Calculated properties

KAgO (#160) by r²SCAN -> cell volume per atom 19.2 Å³/atom; vs observed: KAgO (I-4m2): volume = 22.34 Å³/atom (diffraction)
ordered Na0.25Li1.75O (#8), -0.5% isotropic strain within the (010) plane by SevenNet-l3i5+D3(BJ) (machine-learned potential) -> cell volume per atom 8.6 Å³/atom
AlPt2 (#139) by PBEsol -> cell volume per atom 14.5 Å³/atom
Nb2TiWO8 (Cm), +0.75% uniaxial strain along [001] by r²SCAN -> cell volume per atom 12.7 Å³/atom
Y5V2O12 (#12) by PBE+U -> cell volume per atom 13.0 Å³/atom
3R-WS2 (#160), -1% isotropic strain within the (10-10) plane by rev-vdW-DF2 -> cell volume per atom 17.6 Å³/atom; vs observed: unstrained WS2 (R3m): volume = 17.74 Å³/atom (diffraction)
Zr4CoPt15 (P4/mmm) by PBE -> cell volume per atom 16.2 Å³/atom
IrPtS2Te2 (#8), -0.75% isotropic strain within the (001) plane by PBE+D3(BJ) -> cell volume per atom 19.8 Å³/atom
bcc Mo by PW91 -> cell volume per atom 15.9 Å³/atom; vs observed: volume = 15.59 Å³/atom (diffraction)
PbO (P4/nmm) by rev-vdW-DF2 -> cell volume per atom 18.8 Å³/atom; vs observed: volume = 19.84 Å³/atom (diffraction)
MgMn2Se4 (#227), spin-polarized, FM by LDA -> cell volume per atom 19.5 Å³/atom
W3ReS8 (#25), +1.2% axial strain in the [001] direction by GFN1-xTB (tight binding) (remark: doubtful: it relaxed to a cell whose proportions differ from the given one's by over 8%) -> cell volume per atom 17.3 Å³/atom